CuPO₂ (I4̄2d, no. 122)
functional: r²SCAN
remark: without LO-TO splitting
highest Γ-point phonon frequency: 397 cm-1

AgAlS2 (P63/mmc)
functional: PBEsol
V/N: 19.3 Å³/atom
measured: AgAlS2 (P3m1): volume 18.14 Å³/atom (diffraction)

SrB₂PtO₆ (R3̄, no. 148), at 6 GPa
functional: HLE16
mean electronic dielectric constant ε∞: 4.367
directionally averaged long-wavelength refractive index: 2.090
optical anisotropy Δn (ne − no): -0.516

tetragonal potassium niobate, -4.5% uniaxial strain along [001], other dimensions held
functional: r²SCAN
remark: doubtful: two programs disagree under PBEsol; without LO-TO splitting
highest Γ-point phonon frequency: 542 cm-1
measured: unstrained KNbO3 (orthorhombic perovskite, Amm2): highest zone-centre phonon 602 cm⁻¹ (ceramic, 300 K, Raman scattering)

Sc₃GaSi₂ (Immm, no. 71)
functional: r2SCAN+D3(BJ)-ATM
average DOS within approximately ±0.4 eV of the Fermi level: 0.487 states/eV per atom

SrCaAuSb (F4̄3m, no. 216)
functional: HSE06
computed Eg^dir: 0.697 eV
directionally averaged hole effective mass (harmonic mean): 0.119 m₀

Ga₂AlN₂P (Imm2, no. 44), +1.6% biaxial strain in the (001) plane
functional: PBEsol
V/N: 13.9 Å³/atom

ScAgPtZn (F4̄3m, no. 216)
functional: PET-OMat-S (machine-learned potential)
formation energy from the elements: -0.61 eV atom⁻¹

RuSn₂ (I4/mcm, no. 140), +2% biaxial strain in the (110) plane
functional: PBEsol
lowest ω_opt(Γ) (< 0 if imaginary): 72.35 cm-1

delafossite copper aluminum oxide (R3̄m, no. 166)
functional: PET-MAD-S 1.6 (machine-learned potential)
direction-averaged lattice contribution to the thermal conductivity at 300 K: 60.06 W/m·K
basal-plane (⊥ c) lattice thermal conductivity at T = 300 K: 51.07 W/m·K
lattice thermal conductivity in the c direction at 300 K: 78.04 W/m·K
κl,avg (300 K, no isotope scattering): 61.03 W/m·K
measured: thermal conductivity 3.5 W/(m K) (delafossite, 298 K), thermal conductivity 3.5 W/(m K) (delafossite, 298 K, bulk material)

AuS₂I (C222₁, no. 20)
functional: r2SCAN+D4
me*: 0.45 m₀

Pt5Se6Te4 (P3m1), +1.5% uniaxial strain along [11-20]
functional: HSE06+D3(BJ)
V/N: 20.6 Å³/atom